Simulation summary

Experimentally, unstrained GaN (P63mc) has a highest zone-centre phonon of 692 cm⁻¹ (300 K, inelastic x-ray scattering).
Q: What does PET-OMat-S (machine-learned potential) give for hexagonal gallium(III) nitride (applied [1-100]–[0001] shear of +1.5%) (remark: without LO-TO splitting)?
A: The highest phonon wavenumber at q = 0 (without LO–TO splitting) is 665 cm^-1.

Q: What does PBEsol give for Ti2Ta2Si3Ge in No. 25 (+1.2% (001) biaxial strain)?
A: The mean atomic volume is 15.4 Å3/atom.